Fe3Co [P4/mmm] / r2SCAN+rVV10 / incompressibility 206 GPa
NaScTiO4 [Pmc21] / r²SCAN / volume per atom 11.0 Å³/atom
cassiterite (SnO2) / an optimally tuned hybrid (PBE-based) / tuned short-range exact-exchange admixture 25.4 % / quadratic spread of the Wannier function used to tune the functional 0.88 Å²
ordered Hg0.5Cd0.25Zn0.25S [I-42m], (102) slab / r2SCAN+rVV10 / semilocal ionization energy 6.00 eV / EA (semi-local DFT) 5.25 eV
Sc3O [P6322] / GGA-PBEsol / shear modulus μ 52 GPa / modulus of elasticity 131 GPa
KMnO2 [C2/m] / r2SCAN+U / volume per atom 13.1 Å³/atom
ZnRu15C64O64 [C2/m] / r2SCAN+rVV10 / density 2.56 g/cm3 / E_hull (compound itself excluded from the hull) 270 meV per atom / cohesive energy per atom 6.07 eV/atom
Ca4Al6O13 [I-43m] / r2SCAN+rVV10 / density 2.61 g/cm3 / E_hull (compound itself excluded from the hull) 71 meV per atom / cohesive energy per atom 6.28 eV/atom; vs expt.: density 2.5 g/cm³ (sodalite type, single crystal, directly measured density)
BaAl2Te2Se2 [Cccm], (011) slab / the study of adsorption in HSE06+D4 (starting from r2SCAN+rVV10's structures) / ΔE_ads of O (HSE06-D4) 0.64 eV / ΔE_ads of S (HSE06-D4) -0.21 eV / oxygen adsorption energy minus sulfur adsorption energy using HSE06 with the D4 dispersion correction 0.849 eV
TaNi2Se2 [Pnma] / r2SCAN+rVV10 / net magnetic moment μ 0.00 μB per atom
Hf3Ta2Ge3 [P63/mcm] / r²SCAN / F adsorption energy (r2SCAN) -2.612 eV
Pd2Al [Cmmm] / r²SCAN / density 9.20 g/cm3 / E_hull (compound itself excluded from the hull) 99 meV per atom / cohesive energy per atom 4.66 eV/atom / density of states at the Fermi level 0.26 per eV per atom; vs expt.: Pd2Al (Pnma): density 9.339 g/cm³ (X-ray)
V3Ni [Pm-3n] / r2SCAN+rVV10 / volume per atom 12.4 Å³/atom
ZnTe [P6222] / r2SCAN+rVV10, harmonic / lowest zone-centre optical mode frequency calculated with r2SCAN (negative if imaginary) 51 cm-1 / max. phonon frequency at q = 0 (r2SCAN, without NAC) 198 cm-1 / lowest r2SCAN phonon frequency at zone-boundary points q = G/2 (negative if imaginary) 35 cm-1 / r²SCAN minimum phonon frequency (negative if imaginary, otherwise set to 0) 0 cm-1 / phonon cutoff frequency from r2SCAN 206 cm-1 / phonon DOS centroid (r2SCAN) 120 cm-1; vs expt.: ZnTe (zinc blende, F-43m): highest zone-centre phonon 177 cm⁻¹ (single crystal, 300 K, off-resonance Raman)
NaY(PO4)F [C2/m] / r²SCAN / incompressibility 114 GPa
LaAsTe [Pnma] / HSE / calculated band gap 0.44 eV
LaCoB [P4/nmm] / r²SCAN / volume per atom 18.1 Å³/atom
CdAlSbS [R3m] / G0W0@r2SCAN / calculated E_g (G0W0) 1.30 eV
Ag2MgSiS4 [Pc] / HSE06+D3 / volume per atom 20.9 Å³/atom
Na6CuGe2 [R-3m], (0001) slab / r²SCAN / surface energy per unit area 0.33 J/m2
chalcopyrite AgGaSe2 / r²SCAN / incompressibility 57 GPa; vs expt.: bulk modulus 54.8 GPa (chalcopyrite)
Ti4NbTe8 [C2/m], (11-1) surface / r²SCAN / Cl adsorption energy (r2SCAN) -1.146 eV
Bi4Ge3O12 [I-43d] / r²SCAN / incompressibility 57 GPa
CaMg3 [Fm-3m] / r²SCAN / incompressibility 32 GPa